DFT results

Within DD-r2SCANH with spin-orbit coupling, Sn3(PO4)F3 [R3] is found to have an excess of the smallest direct bandgap over the fundamental bandgap at the DD-r2SCANH level of 0.02 eV.
Within r2SCAN+rVV10, LiGaI4 [Pc] is found to have a mass density of 4.25 g/cm^3 and an E_coh of 2.58 eV per atom.
Within r2SCAN+rVV10, Sr2PbLaI3 [P4/mmm] is found to have a magnetic moment of 0.00 μB/atom.
In the lab, TaSbO4 (Pna21) shows a band gap of 3.7 eV (powder, diffuse reflectance). stibiotantalite (TaSbO4) was studied in r2SCAN meta-GGA, where its theoretical E_gap equals 3.45 eV.
Within r2SCAN+rVV10, from the Fermi surface, Pr3Pt2 [R-3] is found to have a ⟨ωp⟩ of 2.11 eV.
Within r2SCAN with independent particles and HSE06's gap, at long wavelengths, CsSnF3 (cesium tin fluoride) [Pm-3m] is found to have an IPA birefringence Δn(0) in the static limit of 0.000 and a zero-frequency IPA refractive index n(0) of 1.86.
Within r2SCAN meta-GGA, HfSb2O6 [P3] is found to have a formation energy per atom of -2.10 eV per atom.
Within r2SCAN+rVV10, Li3TaO4 (lithium orthotantalate) [C2/m] is found to have a mass density of 5.20 g/cm^3 and an E_coh of 5.78 eV per atom.
Zn2F5 [Cmmm] was studied in r2SCAN+rVV10, where its mass density equals 4.03 g/cm^3, its E_hull (compound itself excluded from the hull) equals 70 meV atom⁻¹, its E_coh equals 3.30 eV per atom and its density of states at the Fermi level equals 0.32 per eV per atom.
Within r2SCAN meta-GGA, Pd2AuIn [I4/mmm] is found to have an electrical resistivity at 300 K of 4.2 μΩ·cm.
Within r2SCAN meta-GGA, PtCd2 [P4/mmm] is found to have a mass density of 10.76 g/cm^3, an E_hull (compound itself excluded from the hull) of -31 meV atom⁻¹, an E_coh of 2.98 eV per atom and a density of states at the Fermi level of 0.28 per eV per atom.
Within r2SCAN meta-GGA, Ti2CO [P6_3/mmc] is found to have a magnetic moment of 0.00 μB/atom.
Within r2SCAN+rVV10, YSCl [Pmmn] is found to have a magnetic moment of 0.00 μB/atom.
Within r2SCAN+rVV10, BaMgGeBi [I4/mmm] is found to have an average volume per atom of 31.2 Å³ per atom.
Ag3AsBr6 [R-3] was studied in r2SCAN meta-GGA, where its average volume per atom equals 27.2 Å³ per atom.
Within r2SCAN+rVV10, InOI [Pmmn] is found to have a frequency of the lowest-lying optic mode at the zone centre of 35 cm-1 and a highest optical phonon frequency for q → 0 including the nonanalytic term of 601 cm-1.
Within r2SCAN+rVV10, for the best-conducting or the mean polarisation, Li2Ca3N6 [P63/mcm] is found to have a ħω_p of the lowest plasmon (most conductive polarisation or polarisation average) of 3.95 eV.
Within r2SCAN, static, by perturbation theory, rhombohedral BiAlO3 [R3c] is found to have a static powder SHG coefficient of 9.97 pm/V and a static SHG coefficient d for parallel polarizations in the optimal direction of 14.09 pm/V.
TaO(AsO4) [P4/n] was studied in evGW0 from r2SCAN, where its Eg^dir (evGW₀) equals 6.71 eV.
Within HSE06 hybrid DFT, Li2MgGe [F-43m] is found to have a theoretical smallest direct band-gap energy Eg,dir of 1.88 eV, a mass density of 2.80 g/cm^3 and an E_hull (compound itself excluded from the hull) of 9 meV atom⁻¹.
Within r2SCAN meta-GGA, Ba2Au2Al6Si3 [I4mm] is found to have an average volume per atom of 20.8 Å³ per atom.
Within r2SCAN+rVV10, NaGaI2 [Cmcm] is found to have a formation energy per atom of -0.86 eV per atom.
Sr2PtGaGe2 [P-6m2] (wavelength: 633, thickness: 10) was studied in r2SCAN+rVV10, from the optical spectrum, where its conduction-electron plasma energy equals 3.63 eV.
Sr2Zn2SbP3 [Imm2] was studied in r2SCAN meta-GGA, where its formation energy per atom equals -0.79 eV per atom.